Calculated properties

Compound & Symmetry & Case & measured & Theory & Remark & Result \\
\hline
half-Heusler HfPtGe & F-43m & - & - & PBEsol & doubtful & mean high-frequency relative permittivity 16.98; polarization-averaged long-wavelength refractive index 4.121 \\
Tl$_2$SiF$_6$ & Fm$\bar{3}$m, cubic & - & - & PBEsol & - & volume per atom 16.5 A^3/atom \\
wurtzite InN & P63mc & -1.5% biaxial strain in the (0001) plane & unstrained InN (P63mc): volume 15.39 Å³/atom (diffraction) & PBE+D4 & - & volume per atom 15.6 A^3/atom \\
2H-ZnS & - & ε_[0001] = +0.8%, uniaxial & unstrained ZnS (P63mc): volume 19.81 Å³/atom (diffraction) & PBE & - & volume per atom 20.3 A^3/atom \\